Simulation summary

With mBEEF, we obtain for orthorhombic V$_4$CN$_3$ [Pmm2, #25] (in the Ta$_4$CN$_3$ lattice) a DOS near E$_F$ (about ±0.2 eV) of 0.766 states/eV per atom.
Calculations on CuBiW2O8 [P1] (-1% biaxial strain in the (001) plane) with DFT (r2SCAN) yield an atomic volume of 13.2 A^3/atom. As measured, unstrained CuBiW2O8 (P1) has a volume of 13.12 Å³/atom (diffraction).
Calculations on tetragonal Ru$_2$IrNi$_2$Al$_5$ [P4mm, #99] (+1.5% [100] uniaxial strain) with SCAN yield a DOS near E$_F$ (about ±0.2 eV) of 0.389 states/eV per atom.
With hybrid DFT (HSE06), we obtain for tetragonal Ga$_4$P$_2$AsSb [P-4m2, #115] a computed min. direct gap of 1.311 eV.
With DFT (PBEsol), we obtain for monoclinic Ba$_8$ZnCd$_3$ [C2/m, #12] an enthalpy of formation of -0.20 eV/atom.
With DFT-LDA, we obtain for trigonal SrIrRhO$_6$ [P312, #149] (remark: doubtful) an atomic volume of 13.1 A^3/atom.
Calculations on rhombohedral NaTe [R3m, #160] with hybrid DFT (HSE06) yield a computed min. direct gap of 0.913 eV.
With r2SCAN+D3(BJ), we obtain for rhombohedral Ga$_2$TeSe [R3m, #160] (biaxial ε$_∥$ = -1.5%, (0001) plane) a total energy per atom referenced to zero strain of 4.443 meV per atom and a direction-averaged in-plane stress σ$_{ip}$ (positive for tension) of -1.689 GPa.
With PET-MAD-S 1.6 (machine-learned potential), we obtain for TaMoW8 [P-1] a lowest optical-branch frequency at the BZ center (negative for an imaginary mode) of 120.7 1/cm.
With GW (G₀W₀@HSE06), we obtain for monoclinic La$_4$SeS$_3$Cl$_4$ [Pm, #6] a computed band gap E$_g$ of 3.01 eV.
With PET-OMat-S (machine-learned potential), we obtain for tetragonal CoPt$_8$ [I4/mmm, #139] (under 5 GPa) an atomic volume of 14.9 A^3/atom.
With DFT-LDA, we obtain for SrSnSeTe [Pmm2] a computed band gap E$_g$ of 0.53 eV.
Calculations on cubic PdSn$_2$ [Fm-3m, #225] (+3% [001] uniaxial strain) with hybrid DFT (HSE06) yield a computed band gap E$_g$ of 0.00 eV. In experiments on unstrained PdSn2 (phase not stated), the band gap is 0 eV (a metal, no gap).
With DFT (r2SCAN), we obtain for Nb3Rh [Pm-3n] (-1% uniaxial strain along [110]) an atomic volume of 17.0 A^3/atom. In the lab, unstrained Nb3Rh (Pm-3n) shows a volume of 16.73 Å³/atom (diffraction).
With DFT (PBEsol), we obtain for AuInSb [P4/nmm] a DOS near E$_F$ (about ±0.2 eV) of 0.340 states/eV per atom, a directionally averaged bare plasma frequency of 6.321 eV, a Drude plasma energy ħω_p along the c axis of 6.069 eV, a ρ$_{0λ}$ averaged over transport directions of 13.67 10⁻¹⁶ Ω m², a basal-plane ρλ of 13.30 10⁻¹⁶ Ω m² and a ρλ along the c-axis of 14.45 10⁻¹⁶ Ω m².
With DFT (r2SCAN), we obtain for ferroelectric LiNbO3 [R3c] (+2.4% shear strain between [0001] and [1-100]) a total energy per atom referenced to zero strain of 1.116 meV per atom and a shear stress of 1.411 GPa.
Calculations on rhombohedral Ti$_3$WC$_3$N [R3m, #160] with hybrid DFT (HSE06) yield a DOS near E$_F$ (about ±0.2 eV) of 0.284 states/eV per atom.
With DFT (PBEsol), we obtain for Ra4SrO5 [I4/m] (remark: without LO-TO splitting) a highest optical phonon frequency at Γ of 290 1/cm.
With PET-MAD-S 1.6 (machine-learned potential), we obtain for monoclinic Ga$_3$AlNSbAs$_2$ [Pm, #6] a VRH shear modulus G of 40.90 GPa, an E$_{VRH}$ of 103.7 GPa, a highest zone-center phonon frequency of the computed cell of 526.2 1/cm, a Ga$_3$AlNAs$_3$–Ga$_3$AlNSb$_3$ mixing energy (Pm endmembers as reference) of 19.17 meV per atom, a VRH Poisson's ratio of 0.267 and a polycrystalline P-wave velocity of 4.949 km/s.
With DFT (PBEsol), we obtain for monoclinic Cu$_3$In$_2$ScO$_6$ [C2/m, #12] a bulk modulus B of 137 GPa.
With DFT (PBEsol), we obtain for monoclinic Bi$_2$Te$_3$ [P2$_1$/m, #11] a lowest optical-branch frequency at the BZ center (negative for an imaginary mode) of 32.73 1/cm.
With PET-OMAD-S (machine-learned potential), we obtain for hexagonal ZrTi$_2$N$_3$ [P-6m2, #187] an enthalpy of formation of -1.84 eV/atom.
Calculations on tetragonal LuScTi$_4$Co$_6$ [I4/mmm, #139] with DFT-LDA yield a DOS near E$_F$ (about ±0.4 eV) of 1.083 states/eV per atom and a maximum atom-resolved spin moment of 0.000 μ_B.
With DFT-LDA, we obtain for trigonal CrCdGaF$_6$ [P312, #149] (remark: doubtful: it relaxed to a cell whose proportions differ from the given one's by over 8%) an atomic volume of 14.4 A^3/atom.